Simulation summary

| compound | space group | system | experiment | functional | remark | result |
|---|---|---|---|---|---|---|
| PtSCl2 | P-1 | -2.4% biaxial strain parallel to (100) | - | vdW-DF-C09 | doubtful: it relaxed to a cell whose proportions differ from the given one's by over 8% | calculated band gap Eg 1.3 eV |
| Mg2Hg3S4Se | I-4m2 | - | - | PET-OMat-S (machine-learned potential) | without LO-TO splitting | highest-frequency Γ mode without LO–TO splitting 337 cm^-1 |
| rutile VO2 | P42/mnm | - | - | vdW-DF-cx | - | near-Fermi-level density of states (DOS, window half-width ≈ 0.2 eV) 0.504 states/eV per atom; spin polarization ratio near the Fermi energy 93.81 %; maximum local spin moment 1.011 μB |
| Fe3CoNi8 | Cmmm | +1.5% biaxial strain parallel to (001) | - | hybrid DFT (HSE06) | - | near-Fermi-level density of states (DOS, window half-width ≈ 0.4 eV) 0.211 states/eV per atom; spin polarization ratio near the Fermi energy 1.91 %; maximum local spin moment 3.479 μB; ΔE vs. the undeformed cell 3.445 meV/atom; avg. in-plane stress (+ = tension) 3.326 GPa |
| mercury(II) sulfide | R3m | constrained to the CdS lattice | unstrained HgS (cinnabar, P3121): longitudinal speed of sound = 2.4 km/s, transverse speed of sound = 1.27 km/s; unstrained HgS (phase not stated): Debye temperature = 152 K (calorimetric, extrapolated to 0 K) | SOGGA | - | elastic modulus C44 11.77 GPa; Poisson's ratio (Hill) 0.407; polycrystalline longitudinal sound velocity 3.357 km s⁻¹; isotropic aggregate VS 1.331 km s⁻¹; θD from elastic constants 154.4 K |
| Mn3Ge | Pm-3m | - | Mn3Ge (D0_22, I4/mmm): saturation moment per atom = 0.23 μB (298 K, composition Mn3.4Ge) | DFT (LDA) | - | net magnetic moment μ 1.2 μB per atom |
| InGaSSe | P3m1 | - | - | DFT (LDA) | - | calculated minimum direct band gap 0.309 eV |
| InCrFBrCl | Pmm2 | collinear AFM, moments changing sign from one (001) plane to the next | - | DFT (PBEsol) | - | near-Fermi-level density of states (DOS, window half-width ≈ 0.2 eV) 0.297 states/eV per atom; spin polarization ratio near the Fermi energy -8.65 %; maximum local spin moment 3.410 μB; ΔE vs. ferromagnetic start 104.3 meV per Cr atom |
| Ca2InSbO6 | R3 | - | Ca2InSbO6 (P21/c): band gap = 4.5 eV (powder, diffuse reflectance) | DFT (r2SCAN) | - | calculated minimum direct band gap 3.096 eV |
| Cd5S4Te | I-4 | - | - | SevenNet-0 (machine-learned potential) | - | elastic modulus C44 17.76 GPa; Poisson's ratio (Hill) 0.376; polycrystalline longitudinal sound velocity 3.560 km s⁻¹; isotropic aggregate VS 1.589 km s⁻¹; θD from elastic constants 175.8 K |
| Au4Co3IrTe8 | R-3m | - | - | SevenNet-l3i5 (machine-learned potential) | - | wavenumber of the lowest-lying optical phonon at the Brillouin zone centre (negative if imaginary) -40.06 cm^-1 |
| ZrSiC2 | P3m1 | - | - | HSE06@PBE | - | calculated band gap Eg 0.9 eV |